VMo₂N₃ [P-6m2] was studied in r²SCAN, where its ρ_calc equals 8.28 g cm⁻³, its E_coh equals 5.80 eV/atom and its D(EF) equals 0.46 per eV per atom.

Within r²SCAN, CsWSbO₆ [Ima2] is found to have a magnetization M of 0.0 μ_B/atom.

Within GGA-PBE, YAsTe [Pnma] is found to have a ρ_calc of 6.33 g cm⁻³, a signed distance to the hull of all other phases (positive above) of -45 meV/atom and an E_coh of 4.39 eV/atom.

MnPO4·6H2O [P1] was studied in r²SCAN, where its ρ_calc equals 2.25 g cm⁻³, its signed distance to the hull of all other phases (positive above) equals 41 meV/atom and its E_coh equals 3.96 eV/atom.

Mg₂FeH₅ [I4/mmm] was studied in an optimally tuned hybrid, where its theoretical band gap equals 2.5 eV.

Within r²SCAN, CoAu₂Ga₆ [I4/mmm] is found to have a cell volume per atom of 17 Å3/atom.

Within PBEsol+DMFT at 600 K, MgTi₂O₄ [R3m] (double counting: following, kelvin: 600) is found to have a proportion of states on the magnetic ions at the poorer edge of the DMFT band gap, defined as 0 if the gap is absent or set by a broad band of 0.0 %.

vacancy-ordered double perovskite Rb₂SnCl₆ was studied in GGA-PBE, where its cell volume per atom equals 32 Å3/atom. Measurements on it find a volume of 28.94 Å³/atom (diffraction).